Sc3Ge6SbTe12 (P-1), (1-23) surface by DFT (r2SCAN) => E$_{surf}$ 0.27 J/m^2
triclinic Ga$_6$Ni$_{17}$O$_{26}$(1-11) (P1) by r2SCAN+U => E$_{surf}$ 1.50 J/m^2
tetragonal Pr$_8$CoV$_3$O$_{32}$As$_4$ (I-4) by DFT (r2SCAN) => ρ 5.72 g/cm³, decomposition energy ΔE$_d$ (compound minus competing phases) 30 meV/atom
orthorhombic CuTiGe(112) (Pnma) by DFT (r2SCAN) => E$_{surf}$ 1.67 J/m^2
triclinic Ga$_9$As$_8$N(1-11) (P1) by DFT (r2SCAN) (remark: may be polar) => E$_{surf}$ 0.85 J/m^2
rhombohedral W$_2$Ta$_2$O$_{11}$ (R-3m) by r2SCAN+rVV10 => ρ 6.53 g/cm³, decomposition energy ΔE$_d$ (compound minus competing phases) 60 meV/atom, cohesive energy 6.93 eV atom⁻¹
monoclinic N$_3$H$_{12}$MgZn$_4$In$_2$F$_{15}$ (C2) by DFT (r2SCAN) => magnetic moment per atom 0.00 μB/atom
cubic Cs (Im-3m), spin polarisation off by r2SCAN+rVV10 => ρ 1.88 g/cm³, cohesive energy 0.78 eV atom⁻¹, electronic DOS g(E$_F$) 1.203 per eV per atom; vs measured: Cs (Im-3m): density 1.87 g/cm³ (given as relative density); Cs (bcc, Im-3m): cohesive energy 0.804 eV per atom
CsTa6Si6N15F (P-6) by DFT (r2SCAN) => incompressibility 74 GPa
CaHf2TiRu4 (R-3m) by DFT (r2SCAN) => incompressibility 166 GPa
tetragonal NH$_4$In$_4$I$_5$ (P-4) by r2SCAN+rVV10 => magnetic moment per atom 0.00 μB/atom
rhombohedral Ga$_2$O$_3$ (R-3m) by r2SCAN+rVV10 => volume 10.6 A^3/atom; vs measured: Ga2O3 (C2/m): volume 10.44 Å³/atom (273 K, diffraction)